compound  symmetry  case  method  volume [Å³/atom]  experiment
KNaRbTe₃  Amm2  -  r²SCAN+rVV10  40  -
alpha-Bi2O3  P21/c  no spin  r²SCAN  17  Bi2O3 (P21/c): volume = 16.51 Å³/atom (diffraction)
InNaPo₂  Pna2₁  -  r²SCAN+rVV10  41  -
Cl₂Pt₃S₂  Immm  -  r²SCAN+D4  20  -
Fe₂P₂Rb  I4/mmm  spin-restricted  r²SCAN+rVV10  19  -
B₄RuTa₅  P4/m  -  GGA-PBE  12  -
AsB₂BiO₆  P2₁  -  HSE  24  -
HgMgSiTe₄  I4̄  spin-restricted  r²SCAN  33  -
Ag₂Si₂Y  I4/mmm  -  r²SCAN  18  -
sodium metaborate  Cmc2₁  -  r²SCAN+rVV10  12  NaBO2 (R-3c): volume = 11.08 Å³/atom (diffraction)
Eu2SF2  P-3m1  -  r²SCAN+rVV10  20  -
FO₆U₃  P1̄  -  r²SCAN  12  -
MnO₅Se₂  Fdd2  -  r²SCAN+U  16  MnO5Se2 (Pbcn): volume = 14.21 Å³/atom (diffraction)
Co₅Mn₈Pd₃  Pm3̄m  -  r²SCAN  13  -
spinel MnSc₂Se₄  -  -  r²SCAN+rVV10  24  -
ordered Mg₀.₇₅Zn₀.₂₅Se  P4̄3m  -  r²SCANh  25  -
Cs₂CuF₆Mo  Fm3̄m  -  r²SCAN+U  17  -
AlCuSSe  Pnma  -  GGA-PBE  23  -
AgCrK₂Te₂  Pccm  -  r²SCAN  30  -
cobalt(II) chloride  Pa3̄  -  r²SCAN+rVV10  18  CoCl2 (R-3m): volume = 21.09 Å³/atom (diffraction)
GdN₃Se  Pm3̄m  -  r²SCAN  11  -
Au₂HgO₄  I4₁/a  -  r²SCAN+D4  13  -
KSnBr3  P213  -  r²SCAN  40  -
FeAlBr6  R3  -  r²SCAN  29  -